Computed values

DFT (LDA) run on Al2As4Ga3Sb in R3m, #160, +2.4% isotropic strain within the (0001) plane finished: V/N = 24.2 Å3/atom
Stillinger-Weber (force field) run on CdHgSTe in P3m1, #156, -1.5% isotropic strain within the (0001) plane finished: V/N = 28.6 Å3/atom
DFT-PBE run on γ-HZr, external pressure of 3 GPa finished: V/N = 12.8 Å3/atom; vs measured: HZr (P42/mmc) at ambient pressure: volume 13.01 Å³/atom (diffraction)
DFT-PBEsol run on Sn2STe in Cm, -2% uniaxial strain along [100] finished: V/N = 26.9 Å3/atom
DFT-PBE run on BaCa2PbS in P4/mmm, #123 finished: V/N = 35.3 Å3/atom
PET-OMat-S (machine-learned potential) run on Pt3Sn2Zn3 in Pm, #6 finished: V/N = 17.7 Å3/atom
DFT (LDA) run on Ca2HfO6Zr in P4/mmm, #123 finished: V/N = 13.3 Å3/atom
SevenNet-l3i5 (machine-learned potential) run on CdZnSSe in Pmm2, +1% biaxial strain in the (010) plane finished: V/N = 25.1 Å3/atom
DFT-r2SCAN run on Al3InN4 in P3m1, #156 finished: V/N = 11.6 Å3/atom
DFT-PBE run on MoSi3C4 in Cm, -1% uniaxial strain along [001] finished: V/N = 11.1 Å3/atom
DFT (LDA) run on CuPt-ordered AsGa2P finished: V/N = 20.9 Å3/atom
r²SCAN+D3(BJ) run on wurtzite CdTe in P6_3mc, #186 finished: V/N = 34.3 Å3/atom; vs measured: CdTe (F-43m): volume 34.01 Å³/atom (diffraction)